ScAuO$_{2}$ in P6$_{3}$/mmc | N12 | formation energy -2.16 eV/atom
HgGa4P4S in R3m | DD-PBE0 | calculated band gap 1.85 eV
ordered Ga$_{0.75}$Al$_{0.25}$P in P$\bar{4}$m2, +0.75% isotropic strain within the (001) plane | DFT-PBEsol | volume 20.3 Å³/atom
ordered AlAs$_{0.4}$Sb$_{0.6}$ in Imm2 | DFT-PBEsol | volume 26.5 Å³/atom
Li$_{2}$ScO$_{6}$Cl in R$\bar{3}$ | optB88-vdW | calculated smallest direct gap 1.615 eV
In2AsSb in P3m1 | DFT (LDA) | formation energy -0.12 eV/atom
YAgO$_{2}$ in P6$_{3}$/mmc | DFT-r2SCAN | calculated band gap 2.89 eV
YAuOS in Cmme | GW (G0W0@HSE06) | calculated band gap 1.02 eV
La4SnSe2S in I4/mmm | DFT (LDA) | density of states within about 0.4 eV of the Fermi level 0.500 states/eV per atom
L12-ordered Fe$_{3}$Pt | AM05 | density of states within about 0.2 eV of the Fermi level 1.163 states/eV per atom | mean Fermi velocity 3.156 10⁵ m/s | spin polarisation near the Fermi level -36.83 % | largest spin moment on one atom 2.575 μB; vs experiment: ordered moment 2.7 μB (for Fe)
AuCu6Ge in P-6m2 | DFT-r2SCAN | formation energy -0.01 eV/atom
TaRu in P4/nmm | DFT-PBEsol | resistivity from phonons at 300 K (in the basal plane) 31.96 μΩ cm | resistivity from phonons at 300 K (along c) 68.68 μΩ cm | electron-phonon coupling constant λ 0.893 | electrons' mean free path at 300 K 3.471 nm
Ti3Rh in Fm-3m | HSE12s (remark: not the ground state) | largest spin moment on one atom 1.626 μB | Poisson's ratio (Hill average) 0.276 | longitudinal speed of sound in a polycrystal 6.420 km/s | transverse speed of sound in a polycrystal 3.573 km/s | elastic Debye temperature 473.4 K
ordered Ge$_{0.125}$Si$_{0.875}$ in I$\bar{4}$2m, +2% isotropic strain within the (001) plane | Tersoff (force field) | energy relative to the unstrained cell 7.031 meV/atom | mean in-plane stress, positive in tension 2.729 GPa
Cu$_{2}$Te$_{2}$S in C2/m | DFT-r2SCAN (remark: without LO-TO splitting) | highest zone-center phonon frequency 282 cm-1
Ga$_{2}$Al$_{2}$PBi$_{3}$ in P3m1 | DFT-PBEsol | bulk modulus 48 GPa